Task: estimate the DFT (PBE) result for the (110) face of TiNb2CN2 [I4mm, No. 107] (t_film = 6.6 Å).
Answer: mean nearest-neighbour distance 2.106 Å, film thickness measured between the outermost atomic centers 4.709 Å and shortest nearest-neighbor distance 2.017 Å

Q: What does PBE0 give for N_O in RbCuO [I4/mmm, No. 139] (dopant: N, 25%)?
A: The computed HOMO-LUMO gap is 2.634 eV, the total spin moment per cell is 1 μB and the largest local magnetic moment (spin contribution) is 0.456 μB.

Q: What does DFT (PBEsol) give for In_Ge (4-fold site) in gamma-Ge3N4 [Fd-3m, No. 227] (dopant: In, 16.7%)?
A: The total spin moment per cell is 0.999 μB and the largest local magnetic moment (spin contribution) is 0.140 μB.

Task: estimate the revPBE result for neutral Ir_Rh in RhIrO4 [Cmmm, No. 65] (supercell size: 24 atoms, reference: pure elements) (remark: doubtful: it includes the strain energy of another functional's geometry).
Answer: formation energy 0.17 eV

Q: What does DFT (PBE) give for the (010) face of anticotunnite Na2S (t_film = 8.6 Å)?
A: The CBM depth below vacuum is 2.08 eV.

Q: What does DFT (PBEsol) give for ordered Sn0.2Si0.3Ge0.5 [C2, No. 5]?
A: The cell volume per atom is 23.8 Å3/atom.

Q: What does DFT (PBE) give for the (111) surface of Tl2WCl6 [Fm-3m] (5.8 Å film)?
A: The mean nearest-neighbour distance is 2.568 Å, the film thickness measured between the outermost atomic centers is 2.713 Å and the shortest nearest-neighbor distance is 2.380 Å.

Q: What does DFT-LDA give for V4ON3 [Pm-3m]?
A: The ΔHf is -1.55 eV per atom.

In experiments on CV2 (Pbcn), a = 4.567, b = 5.744, c = 5.026 Å (diffraction, on the paper's own axes). In experiments on CV2 (phase not stated), the density is 5.75 g/cm³ (specific gravity).
Q: What does DFT (PBE) give for CV2 [Pbcn, No. 60]?
A: The cell parameter a is 4.546 Å, the unit-cell parameter b is 5.729 Å, the unit-cell edge length c is 5.028 Å, the ρ_calc is 5.777 g cm⁻³, the mean nearest-neighbour distance is 2.008 Å and the shortest nearest-neighbor distance is 2.008 Å.

Q: What does vdW-DF-C09 give for neutral Vac_Ag (next to 6 Ag and 3 Se) in KAg3Se2 [C2/m, No. 12] (supercell size: 36 atoms, reference: pure elements) (remark: doubtful: it includes the strain energy of another functional's geometry)?
A: The formation energy is 1.00 eV.

Q: What does DFT (PBE) give for Br_Se (site 2 of 3) in ordered MoS0.5Se1.5 [P3m1, No. 156] (1 of 12 replaced) (remark: doubtful: it includes the strain energy of another functional's geometry)?
A: The energy of substitution is 1.27 eV.

Q: What does PET-OMAD-S (machine-learned potential) give for B3C6P2N [P1, No. 1]?
A: The cell volume per atom is 7.4 Å3/atom.

Q: What does MS2 give for a neutral As vacancy (site 3 of 5) in Al4BAs5 [Cm] (30-atom cell, from the pure elements) (remark: doubtful: it includes the strain energy of another functional's geometry)?
A: The formation energy is 3.90 eV.

Q: What does DFT-LDA give for Ge substituting for Ga (site 5 of 5) in Ga5AlN6 [P3m1] (1 in 20)?
A: The computed largest gap near EF is 1.974 eV and the computed HOMO-LUMO gap is 0.000 eV.

Task: estimate the PBE+D3(BJ) result for W2MoS3Se3 [Cm, No. 8].
Answer: average interlayer spacing 6.264 Å

Task: estimate the DFT (PBEsol) result for the (100) face of GaPO4 [I-4, No. 82] (t_film = 7.4 Å).
Answer: mean nearest-neighbour distance 1.590 Å, film thickness measured between the outermost atomic centers 6.734 Å and shortest nearest-neighbor distance 1.461 Å

Task: estimate the optB86b-vdW result for ordered MoS0.25Te1.75 [Pm, No. 6].
Answer: density of states N(E) averaged over approximately EF ± 0.4 eV 0.360 states/eV per atom

Task: estimate the DFT (PBEsol) result for the (10-10) face of Hf3CN2 [P6_322, No. 182] (t_film = 9.4 Å).
Answer: work function Φ 3.82 eV

Q: What does HSE06@PBE give for P-AuBr?
A: The computed energy gap is 2.45 eV.

Task: estimate the PBE+D3(BJ) result for a sheet of SnPtS2Se2 [Pm] (3 layers).
Answer: computed minimum vertical band gap 0.837 eV

Q: What does MACE-MPA-0 (machine-learned potential) give for the (001) face of Ta2NbGe3Si3 [C2, No. 5] (t_film = 6.7 Å)?
A: The specific surface energy is 1.61 J m-2.

Task: estimate the WC result for a sheet of α-PbO [P4/nmm] (3 layers).
Answer: CBM depth below vacuum 2.37 eV

Q: What does DFT (PBEsol) give for P substituting for Si (site 6 of 8) in Ge3Si4 [Imm2] (1 in 16)?
A: The cell parameter a is 3.929 Å, the unit-cell parameter b is 3.920 Å, the unit-cell edge length c is 38.37 Å, the avg. dopant–NN distance (4 neighbors) is 2.341 Å and the volume change per atom is -0.706 %.

Task: estimate the RPBE result for the (100) face of rutile GeO2 (t_film = 8.8 Å).
Answer: CBM depth below vacuum 5.83 eV